Simulation summary

In experiments on unstrained ZnO (wurtzite, P63mc), the band gap is 3.38 eV. evGW0@r2SCAN predicts that zinc oxide (ZnO) [P63mc, no. 186] (+1% (11-20) biaxial strain) has a computed band gap Eg of 2.5 eV. PBE0 predicts that MnPtO4 [P-1, no. 2] has a computed band gap Eg of 2.9 eV. r²SCAN predicts that Sr2Zr3O8 [C2/m, no. 12] has a computed band gap Eg of 4.4 eV. SG4 gives BeMg3S2Se2 [R3m, no. 160] a computed band gap Eg of 2.6 eV. PBEsol+DMFT predicts that FeIr2Rh [I-4m2, no. 119] has a computed band gap Eg of 0.0 eV. HSEsol predicts that Ge2Si [P3m1, no. 156] (-0.75% (0001) biaxial strain) has a computed band gap Eg of 1.0 eV. Experimentally, Ba2OTe (P4/nmm) has an optical gap of 2.93 eV (for light polarised perpendicular to c, at an unstated temperature, by optical absorption, on a thin flake of a single crystal). CAM-B3LYP gives Ba2OTe [P4/nmm, no. 129] (sheared by +3% between the [001] and [100] axes) a computed band gap Eg of 5.4 eV. r2SCAN+D3(BJ)+SOC gives BaZnGa [Imm2, no. 44] a computed band gap Eg of 0.0 eV. HSEsol gives ZrSn2S2Se4 [P3m1, no. 156] (+2.4% strain along [0001], no Poisson relaxation) a computed band gap Eg of 1.1 eV. r²SCAN predicts that Nb6CuAg3 [Amm2, no. 38] has a computed band gap Eg of 0.0 eV. r2SCAN+D3(BJ) predicts that lithium monosilicide (LiSi) [P3m1, no. 156] has a computed band gap Eg of 0.0 eV. MGGAC gives B19 VPt (-0.8% axial strain in the [010] direction) a computed band gap Eg of 0.0 eV. ωB97X gives ordered Sn0.25Si0.375Ge0.375 [Pm, no. 6] (+2% strain along [001], no Poisson relaxation) a computed band gap Eg of 4.8 eV. HSE12s gives Fr3LuF6 [I4/m] a computed band gap Eg of 7.8 eV. optPBE-vdW gives ordered Si1.5Sn0.5C [Cm, no. 8] a computed band gap Eg of 0.0 eV. HSE06 predicts that CaMg3Ge8 [R-3m, no. 166] has a computed band gap Eg of 0.0 eV. Experimentally, Ag (Fm-3m) has a band gap of 0 eV (a metal, no gap). LDA predicts that hcp silver [P63/mmc, no. 194] has a computed band gap Eg of 0.0 eV. r²SCAN predicts that ZnIn2SiN4 [I-42m, no. 121] (cell parameters taken from ZnIn2GeN4) has a computed band gap Eg of 1.1 eV. PBEsol gives Nb5Fe [Cmmm, no. 65] (cell parameters taken from V5Fe) a computed band gap Eg of 0.0 eV. r²SCAN predicts that InGaScAsS3 [Cm, no. 8] has a computed band gap Eg of 1.1 eV. LDA predicts that ordered Zr0.5Ti1.5N [Imma, no. 74] has a computed band gap Eg of 0.0 eV. LDA predicts that In2Al5P3Bi4 [R3m] has a computed band gap Eg of 0.0 eV. PBEsol+DMFT gives TiAlTa2C4 [P2/m, no. 10] a computed band gap Eg of 0.0 eV. When Cu2WS4 (I-42m) is measured, the band gap is 2.1 eV (powder, diffuse reflectance). HSE06 gives I-copper tungsten sulfide a computed band gap Eg of 2.3 eV. rVV10 predicts that Mn3VSe8 [P-3m1, no. 164] has a computed band gap Eg of 0.0 eV. TASK predicts that MnInSn [I4mm] has a computed band gap Eg of 0.0 eV. PBEsol+DMFT predicts that RhB [I4/mmm] has a computed band gap Eg of 0.0 eV. HSE06 gives LaBiO2Se [I4mm, no. 107] (cell parameters taken from LaBiO2Te) a computed band gap Eg of 1.7 eV. PBEsol predicts that In3P2 [P-3m1] has a computed band gap Eg of 0.0 eV. HSE06+D3(BJ) gives Y4Sb2S3 [P-3m1] (on the lattice of Bi4Sb2S3) (remark: doubtful: the gap is so narrow that the bands may be crossed or inverted) a computed band gap Eg of 0.1 eV. HSE06+D3(BJ) predicts that ordered In0.75Ga0.25Te0.5Se0.5 [R3m, no. 160] (sheared by +2.25% between the [1-100] and [11-20] axes) has a computed band gap Eg of 0.5 eV. HSE06 predicts that Ba2CuO2F [R-3m] (-1% biaxial strain in the (0001) plane) has a computed band gap Eg of 3.9 eV.